Computed values

ordered Ga<sub>2</sub>Te<sub>1.75</sub>Se<sub>1.25</sub> in P1 by r2SCAN+rVV10 → bulk modulus B<sub>0</sub> 34 GPa
Sr<sub>2</sub>ZrTiB<sub>4</sub>O<sub>12</sub> in R-3 by r2SCAN meta-GGA → bulk modulus B<sub>0</sub> 114 GPa
AuAgSiSe<sub>3</sub> in Cc by r2SCAN+rVV10 → bulk modulus B<sub>0</sub> 42 GPa
Chevrel phase Mo<sub>6</sub>MgS<sub>8</sub> by r2SCAN meta-GGA → bulk modulus B<sub>0</sub> 72 GPa
AgCuO2 in R-3m by r2SCAN+U → bulk modulus B<sub>0</sub> 149 GPa; vs measured: AgCuO2 (C2/m): bulk modulus 118.2 GPa (high-pressure X-ray powder diffraction to 36 GPa)
LuOBr in R-3m by r2SCAN+rVV10 → bulk modulus B<sub>0</sub> 45 GPa
Cu<sub>6</sub>NaKS<sub>4</sub> in P-3m1 by r2SCAN+rVV10 → bulk modulus B<sub>0</sub> 26 GPa
Tl<sub>5</sub>KO<sub>3</sub> in P31m by r2SCAN meta-GGA → bulk modulus B<sub>0</sub> 22 GPa
Sn<sub>5</sub>SrBa<sub>4</sub>O<sub>15</sub> in P4/mmm by r2SCAN meta-GGA → bulk modulus B<sub>0</sub> 160 GPa
Ge<sub>4</sub>O<sub>3</sub>S<sub>5</sub> in P2 by r2SCAN meta-GGA → bulk modulus B<sub>0</sub> 28 GPa
Ni<sub>3</sub>BaK<sub>2</sub>O<sub>6</sub> in P-1 by r2SCAN+U → bulk modulus B<sub>0</sub> 63 GPa
SnS in P213 by r2SCAN+rVV10 → bulk modulus B<sub>0</sub> 21 GPa; vs measured: SnS (gamma): bulk modulus 86 GPa
Zr5Pb3 in P63/mcm by r2SCAN meta-GGA → bulk modulus B<sub>0</sub> 104 GPa
AlScCO in P3m1 by r2SCAN+rVV10 → bulk modulus B<sub>0</sub> 187 GPa
MnCo2Ga4 in P4/mmm by r2SCAN meta-GGA → bulk modulus B<sub>0</sub> 110 GPa
Bi<sub>2</sub>Au<sub>3</sub>Lu<sub>3</sub>Sb<sub>2</sub> in I2<sub>1</sub>3 by r2SCAN+rVV10 → bulk modulus B<sub>0</sub> 89 GPa
Sc<sub>6</sub>C<sub>2</sub>O<sub>2</sub>N in C2/m by r2SCAN meta-GGA → bulk modulus B<sub>0</sub> 146 GPa
Re<sub>2</sub>TlKO<sub>8</sub> in I-4 by r2SCAN meta-GGA → bulk modulus B<sub>0</sub> 25 GPa
ordered Hf<sub>0.5</sub>Zr<sub>0.5</sub>N in I4<sub>1</sub>/amd by r2SCAN meta-GGA → bulk modulus B<sub>0</sub> 273 GPa
Ag<sub>5</sub>Mg<sub>5</sub>Sb in P3m1 by r2SCAN+rVV10 → bulk modulus B<sub>0</sub> 69 GPa
Ba5Sn6O15 in P-3m1 by r2SCAN+rVV10 → bulk modulus B<sub>0</sub> 79 GPa
GeSiP<sub>2</sub>H<sub>2</sub> in Cm by r2SCAN meta-GGA → bulk modulus B<sub>0</sub> 20 GPa
ordered GeTe<sub>0.75</sub>S<sub>0.25</sub> in R-3m by r2SCAN+rVV10 → bulk modulus B<sub>0</sub> 28 GPa
AlMg<sub>3</sub>B<sub>6</sub>O in R3m by r2SCAN meta-GGA → bulk modulus B<sub>0</sub> 167 GPa